DFT results

orthorhombic Sr₂OI₂ (No. 72), substitutional Br on the I site (BrI), 1 out of 12 / HSE06 / calculated widest band gap in the vicinity of the Fermi level 4.445 eV / calculated occupied-unoccupied gap 4.445 eV
cooperite (PtS), substitutional B on the Pt site (BPt), 1 out of 16 / HISS / calculated widest band gap in the vicinity of the Fermi level 0.828 eV / calculated occupied-unoccupied gap 0.828 eV / net spin magnetic moment per cell 1 Bohr magnetons / maximum atom-resolved spin moment 0.438 Bohr magnetons; vs experiment: undoped PtS (tetragonal, B17, P42/mmc): optical gap 0.8 eV (polycrystal)
chalcopyrite AgAlS₂, substitutional Rh on the Ag site (RhAg), 1 out of 10 / HSE06 (remark: doubtful) / calculated widest band gap in the vicinity of the Fermi level 1.852 eV; vs experiment: AgAlS2 (I-42d): band gap 3.19 eV (the energy of the direct band-edge exciton, at 300 K, by thermoreflectance spectroscopy, on a single crystal)
GaAlAs2 (Pm) / evGW0@r2SCAN / calculated widest band gap in the vicinity of the Fermi level 1.823 eV / calculated occupied-unoccupied gap 1.823 eV
monoclinic GeSe₂ (No. 12) / HSE06+D3(BJ) / calculated widest band gap in the vicinity of the Fermi level 1.590 eV / calculated occupied-unoccupied gap 1.590 eV; vs experiment: GeSe2 (amorphous): optical gap 2.2 eV (optical absorption)
In5GaSb6 (Cm), Bi substituting for Sb (site 4 of 6), 1 in 18 / revPBE0 / calculated widest band gap in the vicinity of the Fermi level 0.604 eV / calculated occupied-unoccupied gap 0.604 eV
cubic CsKSiH₆ (No. 216), neutral missing Cs atom (VCs), supercell of 72 atoms / r²SCAN / calculated widest band gap in the vicinity of the Fermi level 2.669 eV / calculated occupied-unoccupied gap 0.000 eV
rhombohedral Zn₈SSe₇ (No. 160), neutral missing Se atom (VSe) (site 5 of 7), supercell of 48 atoms / vdW-DF-cx / calculated widest band gap in the vicinity of the Fermi level 1.499 eV / calculated occupied-unoccupied gap 1.499 eV
monoclinic AgNCO (No. 11) / HSE06+D3(BJ) / calculated widest band gap in the vicinity of the Fermi level 4.465 eV / calculated occupied-unoccupied gap 4.465 eV
stannite Cu₂ZnSiTe₄ (No. 121), substitutional In on the Si site (InSi), 1 out of 4 / BLYP / calculated widest band gap in the vicinity of the Fermi level 0.205 eV / calculated occupied-unoccupied gap 0.000 eV; vs experiment: undoped Cu2ZnSiTe4 (tetragonal, I-42m): band gap 1.47 eV
HP2-SiS₂ (No. 14) / HSE06 / calculated widest band gap in the vicinity of the Fermi level 3.860 eV / calculated occupied-unoccupied gap 3.860 eV
K2H6CoP2O8 (C2/m) / SCAN0 / calculated widest band gap in the vicinity of the Fermi level 6.659 eV / calculated occupied-unoccupied gap 6.659 eV / maximum atom-resolved spin moment 2.791 Bohr magnetons